## RuIr2Co in C2/m, +1.6% biaxial strain in the (001) plane, other dimensions held
PBE results
density of states within about 0.2 eV of the Fermi level: 1.200 states/eV per atom
mean Fermi velocity: 4.021 10⁵ m/s
spin polarisation near the Fermi level: -11.95 %
largest spin moment on one atom: 1.399 μB
energy relative to the unstrained cell: 14.42 meV/atom
mean in-plane stress, positive in tension: 10.33 GPa

## GaAl3N2As2 in R3m
PBE+D3 results
volume: 16 Å³ per atom

## 1T-TiSe2 in P-3m1
r2SCAN+rVV10 results
lowest optical phonon at the zone centre (negative if imaginary): 144.4 cm⁻¹

## aluminum arsenide (AlAs)
TPSS results
volume: 23 Å³ per atom
expt.: volume = 22.67 Å³/atom (diffraction)

## ZrTaC₂ in R3̄m, #166, +2.4% uniaxial strain parallel to [0001]
PBEsol results
mean transverse strain: -0.563 %

## Ru2RhAl3 in Pmmm
PBE results
formation energy: -0.8 eV per atom

## ordered Sc₀.₅In₀.₅N in P4/mmm, #123
PBEsol results
energy relative to the Amm2 order: 18.16 meV/atom

## zinc-blende GaN in F-43m, +1% biaxial strain in the (110) plane
HSE06@PBE results
calculated band gap: 2.8 eV
expt.: unstrained GaN (zincblende, F-43m): band gap = 3.24 eV (300 K, direct)

## sodium hydride (NaH) in Fm3̄m, #225, biaxially strained by -2.25% in the (001) plane, cell otherwise fixed
HSE06@PBE results
calculated smallest direct gap: 5.925 eV

## FeRhGe in P6̄2m, #189
BLYP results
density of states within about 0.2 eV of the Fermi level: 0.735 states/eV per atom
spin polarisation near the Fermi level: -56.33 %
largest spin moment on one atom: 2.634 μB

## MgZnO2 in Pmc21, -0.8% uniaxial strain along [100]
LDA results
volume: 12 Å³ per atom

## TaWCrAsP₂ in Cm, #8, same cell size and shape as TaWMoAsP₂
PBE results
density of states within about 0.4 eV of the Fermi level: 0.596 states/eV per atom

## ordered CdS₀.₅Se₀.₅ in Cm, #8
MACE-MPA-0 (machine-learned potential) results
volume: 28 Å³ per atom

## L12 Ni₃Ge
PW91 results
remark: doubtful
density of states within about 0.2 eV of the Fermi level: 0.494 states/eV per atom

## RhSi in P21/c, -3.6% uniaxial strain along [001], other dimensions held
PET-OMAD-S (machine-learned potential) results
energy relative to the unstrained cell: 16.26 meV/atom
uniaxial stress, positive in tension: -11.71 GPa

## Cd₃In in Immm, #71, +1.6% uniaxial strain parallel to [100]
r2SCAN results
density of states within about 0.2 eV of the Fermi level: 0.300 states/eV per atom